Computed values

tetragonal K$_{2}$CuTaO$_{4}$ in #123 by r2SCAN -> ε(0) 44.8
PtAsP in P213 by r2SCAN -> crystallographic density D$_{x}$ 9.90 g/cm^3, energy relative to competing phases 17 meV atom⁻¹, atomisation energy per atom 4.65 eV per atom
tetragonal SrAl$_{2}$Te$_{4}$ in #97 by r2SCAN+rVV10 -> E$_{f}$ -0.99 eV per atom
Zn2P2S6 in C2/m by optB86b-vdW -> crystallographic density D$_{x}$ 3.22 g/cm^3, energy relative to competing phases 0 meV atom⁻¹; vs experimental value: density 3.18 g/cm³ (monoclinic)
trigonal LiAlSb in #164 by r2SCAN+rVV10 -> volume per atom 24.1 A^3/atom
rhombohedral RbSnF$_{3}$ in #161 by DD-r2SCANH with spin-orbit coupling -> DD-r²SCANH direct–fundamental gap difference E$_{g}$,dir − E$_{g}$ 0.35 eV
tetragonal Ca$_{3}$Zn$_{2}$ in #127 by r2SCAN -> volume per atom 28.6 A^3/atom
monoclinic Li$_{6}$O$_{2}$(O$_{2}$) in #12, temperature: 300 by Boltzmann equation in PET-MAD, on a structure that the potential relaxed and DFT didn't -> mean LTC at room temperature (phonon Boltzmann equation, machine-learned force field) 7.37 W/(m K), κ$_{ph}$ at room temperature along the most thermally conductive direction, from the BTE using a machine learning potential (MLP) 8.60 W/(m K), lattice thermal conductivity along the least conductive direction at room temperature (BTE, machine-learned potential) 5.44 W/(m K), ratio of κ$_{L}$ along the most conductive direction to that along the least conductive at room temperature (Boltzmann transport, ML interatomic potential) 1.58, isotopically pure mean κ$_{L}$ at room temperature (MLIP, BTE) 7.43 W/(m K), average phonon linewidth-to-frequency ratio at room temperature from the Boltzmann transport equation with a machine-learned interatomic potential 3.6 %
HfTcP in Pnma by PBE -> crystallographic density D$_{x}$ 10.99 g/cm^3, energy relative to competing phases 78 meV atom⁻¹, atomisation energy per atom 6.56 eV per atom, electronic density of states at the Fermi level N(E$_{F}$) 0.49 per eV per atom
orthorhombic Zr$_{4}$Nb$_{5}$WAl$_{2}$ in #38 by isotropic Eliashberg theory in PBEsol -> superconducting critical temperature T$_{c}$ from the isotropic Eliashberg equations 14.6 K
cubic Ca$_{2}$PdAs in #225 by r2SCAN -> crystallographic density D$_{x}$ 4.92 g/cm^3, energy relative to competing phases 196 meV atom⁻¹, atomisation energy per atom 3.72 eV per atom, electronic density of states at the Fermi level N(E$_{F}$) 0.28 per eV per atom
hexagonal dimolybdenum nitride in #194 by PBEsol -> volume per atom 11.9 A^3/atom; vs experimental value: Mo2N (I41/amd): volume 11.76 Å³/atom (diffraction)
Si7AsH7 in Pm by HSE06 -> calculated bandgap energy 2.18 eV
Tl3SbS3 in R3m, no spin by r2SCAN+rVV10 -> volume per atom 27.6 A^3/atom
rhombohedral AgI$_{2}$ in #166 by r2SCAN+rVV10 -> crystallographic density D$_{x}$ 5.04 g/cm^3, energy relative to competing phases 80 meV atom⁻¹, atomisation energy per atom 2.12 eV per atom
rhombohedral thorium nitride fluoride in #166 by r2SCAN -> crystallographic density D$_{x}$ 9.34 g/cm^3, energy relative to competing phases -121 meV atom⁻¹, atomisation energy per atom 7.00 eV per atom
orthorhombic GaSnO(BO$_{3}$) in #60 by r2SCAN+rVV10 -> net spin moment 0.00 μB per atom
monoclinic scandium oxyiodide in #14 by r2SCAN -> crystallographic density D$_{x}$ 4.40 g/cm^3, energy relative to competing phases 6 meV atom⁻¹, atomisation energy per atom 5.51 eV per atom
rhombohedral TlLuF$_{6}$ in #148 by r2SCAN -> crystallographic density D$_{x}$ 5.99 g/cm^3, energy relative to competing phases 67 meV atom⁻¹, atomisation energy per atom 4.59 eV per atom
hexagonal dihafnium selenide in #194 by r2SCAN+rVV10 -> net spin moment 0.00 μB per atom
skippenite (Bi$_{2}$TeSe$_{2}$) by rev-vdW-DF2 -> net spin moment 0.00 μB per atom
cubic LiAu$_{2}$Ga in #225, wavelength: 633, thickness: 10 by r2SCAN, from the optical spectrum -> ħω_p (Drude) 8.43 eV
CaPtP in I41md by PBEsol -> crystallographic density D$_{x}$ 7.70 g/cm^3, electronic density of states at the Fermi level N(E$_{F}$) 0.32 per eV per atom
orthorhombic beryllia in #58 by r2SCAN -> calculated bandgap energy 8.38 eV; vs experimental value: BeO (P63mc): band gap 10.4 eV